First-principles data

3C-SiC; DFT (PBEsol) (remark: without LO-TO splitting); highest zone-center phonon: 789 cm-1 [experiment: highest zone-centre phonon = 797.5 cm⁻¹ (3C (zinc blende), 292 K, FTIR reflectance)]
MgCu2SiS2Se2 (space group C2, no. 5); PET-MAD-S 1.6 (machine-learned potential) (remark: without LO-TO splitting); highest zone-center phonon: 467 cm-1
Ba2CdSe2F2 (space group P-4m2, no. 115); PET-MAD-S 1.6 (machine-learned potential) (remark: without LO-TO splitting); highest zone-center phonon: 285 cm-1
MoPtCo (space group P2_1/m, no. 11); DFT (PBEsol) (remark: without LO-TO splitting); highest zone-center phonon: 254 cm-1